Calculated properties

PBE+D3 run on 2H-tungsten diselenide (remark: without LO-TO splitting) finished: highest phonon wavenumber at q = 0 (without LO–TO splitting) = 306 cm⁻¹ [expt.: highest zone-centre phonon 310 cm⁻¹ (resonant Raman scattering)]